DFT results

Q: What does PW91 give for KI (space group Pm3̄m, #221)?
A: The heat of formation is -1.57 eV atom⁻¹.
Experimentally, KI (Fm-3m) has a formation enthalpy of -330 kJ/mol (298 K, thermochemical table).